Calculated properties

## Mg3 S1 Se2 (#71)
SOGGA11 results
volume: 19.4 Å³/atom

## Fe2 Ni1 Pd1 (#65)
PBEsol results
VRH Poisson's ratio: 0.293
speed of sound (longitudinal, polycrystalline): 5.932 km s⁻¹
polycrystalline shear wave velocity: 3.208 km s⁻¹
elastic Debye temperature θD: 464.9 K

## Ir1 Mg3 Si2 Y3 (#189)
r2SCAN results
volume: 21.2 Å³/atom

## Re3 Ti5 (#123)
LDA results
N(E) within ~0.2 eV of EF: 1.253 states/eV per atom

## Cs1 Cu1 K4 O2 S1 (#123)
PBEsol results
remark: without LO-TO splitting
top zone-centre optical mode: 633 1/cm

## BaCaZnTe3 (Cmcm), +2.25% shear strain between [001] and [100]
r2SCAN results
theoretical bandgap energy: 1.72 eV

## As2 Hf1 La1 (#166)
r2SCAN results
in-plane ρ0 × λ (⊥ c): 16.95 10⁻¹⁶ Ω m²
ρ0λ along c: 18.18 10⁻¹⁶ Ω m²

## Ba1 Ge1 Zn1 (#187)
PBEsol results
elastic Debye temperature θD: 256.5 K

## ordered Ge0.625Si0.375 (#8), -2% biaxial strain parallel to (010)
B3LYP+SOC results
theoretical bandgap energy: 1.27 eV

## Al2 Cu1 Ga1 Ge2 Sc3 (#38)
r2SCAN results
N(E) within ~0.2 eV of EF: 0.468 states/eV per atom

## Cu2TlAlS3Se (P1)
PBEsol results
lowest optical phonon frequency at Γ (imaginary shown as negative): 60.85 1/cm

## Mn1 S2 Sc2 Se2 (#1)
PBEsol results
remark: doubtful
directionally averaged hole effective mass (harmonic mean): 1.824 m0

## Au2 Cs2 Se4 Th1 (#12), constrained to the Rb2ThAu2Se4 lattice
r2SCAN results
theoretical bandgap energy: 1.29 eV

## Ir1 W1 (#129)
PET-OMAD-S (machine-learned potential) results
heat of formation: -0.11 eV/atom

## Cu1 In1 S2 (#156)
r2SCAN results
volume: 21.3 Å³/atom
expt.: Cu1 In1 S2 (I-42d): volume = 21.20 Å³/atom (diffraction)

## Au1 Cu1 Mg1 Ti1 (#216)
PBEsol results
bulk resistivity at room temperature: 34.7 μΩ-cm

## Co4 Mg1 Se3 Te2 (#1)
HSE06 results
total magnetic moment per atom: 0.60 μ_B/atom

## C2 Co1 N2 S2 (#12)
HSE06 results
total magnetic moment per atom: 0.43 μ_B/atom

## Ru4NiPd3Si4 (I-42m)
PBEsol results
crystal density: 9.237 g/cm^3
⟨dNN⟩: 2.351 Å
unit cell dimension a: 5.086 Å
unit-cell edge length c: 12.43 Å
avg. 1NN shell distance (Ru site): 2.297 Å

## ordered Cd0.25Hg0.75Se0.5S0.25Te0.25 (#8)
PBEsol results
volume: 29.1 Å³/atom

## Br1 Cl2 Cs1 (#166)
HSE06 results
me*: 0.93 m0

## L10 TaIr
PBEsol results
compression modulus: 299 GPa

## Ge1 La1 P1 Ru2 (#107), -1% biaxial strain parallel to (001)
HSE06 results
theoretical bandgap energy: 0.00 eV

## TaTiC (Cm)
PET-OMat-S (machine-learned potential) results
lowest optical phonon frequency at Γ (imaginary shown as negative): 108.8 1/cm